## Mg$_2$Ge$_2$P$_3$As in C2
PET-MAD-S 1.6 (machine-learned potential) results
volume per atom: 22.8 Å³/atom

## Mo$_5$Co$_3$Ni$_2$ in Cm, pressure: 10 GPa
DFT-HSE06 results
volume per atom: 12.3 Å³/atom

## ZnCu$_2$Al$_2$Se$_6$ in P1
PET-OMat-S (machine-learned potential) results
volume per atom: 23.4 Å³/atom

## Mg$_2$V$_2$O$_7$ in C2/m
DFT-HSE06 results
volume per atom: 12.0 Å³/atom
experimental value: Mg2V2O7 (P-1): volume 12.13 Å³/atom (diffraction)

## Mo2ZrSe5Te in P3m1
r2SCAN+rVV10 results
volume per atom: 22.8 Å³/atom

## K$_2$NbCl$_2$Br$_4$ in C2/m, pressure: 1 GPa
MACE-MPA-0 (machine-learned potential) results
volume per atom: 30.3 Å³/atom

## TbMnSb$_2$ in P4/nmm, under biaxial strain of -1.2% in the (001) plane
DFT-r2SCAN results
volume per atom: 24.2 Å³/atom

## BaSrScRuO$_6$ in F$\bar{4}$3m
DFT-PBEsol results
remark: not the ground state
volume per atom: 12.9 Å³/atom